Calculations on zirconium titanate [C2/m] with GW (G0W0 from PBE) yield a computed band-gap energy of 4.36 eV. In experiments on ZrTiO4 (alloy, Pbcn), the band gap is 3.65 eV (diffuse reflectance at room temperature).

With DFT-PBE, we obtain for a (010)-oriented SnGeSTe surface [Cm] (6.3 Å film) a computed band-gap energy of 0.53 eV.

With revPBE+D3(BJ), we obtain for antifluorite Li2S [Fm-3m] a computed band-gap energy of 3.92 eV.

Calculations on HfTiC2 [P4/mmm] with rev-vdW-DF2 yield a computed band-gap energy of 0.00 eV.

With HSEsol, we obtain for the (10-10) surface of wurtzite InN [P63mc] (6.2 Å film) a computed band-gap energy of 1.34 eV. Experimentally, bulk InN (P63mc) has a band gap of 0.68 eV (300 K, direct).

With DFT-PBEsol, we obtain for a (001)-oriented MoSi2-type Hf2Cu surface [I4/mmm] (5.5 Å film) a computed band-gap energy of 0.00 eV.

Calculations on a (11-20)-oriented LiCuS surface [P6_3/mmc] (3.9 Å film) with B3LYP yield a computed band-gap energy of 3.86 eV. When LiCuS (phase not stated) is measured, the optical gap is 2.0 eV (indirect transition assumed, sputtered film, optical transmission and reflection).

With DFT-r2SCAN, we obtain for a (111)-oriented TaRu3 surface [Pm-3m] (8.9 Å film) a computed band-gap energy of 0.00 eV.

With DFT-PBEsol, we obtain for CrReO4 [P-43m] a computed band-gap energy of 0.00 eV.

With SCAN, we obtain for NaNbN2 [R-3m] a computed band-gap energy of 1.38 eV.

Calculations on a (001)-oriented rutile hafnium oxide surface [P4_2/mnm] (6.4 Å film) with DFT-PBE yield a computed band-gap energy of 4.30 eV. As measured, bulk HfO2 (phase not stated) has a band gap of 5.8 eV (approximate value).

With r2SCAN+rVV10, we obtain for a 2D slab of PbZnO2 [P4mm] (4 layers) (remark: doubtful) a computed band-gap energy of 0.15 eV.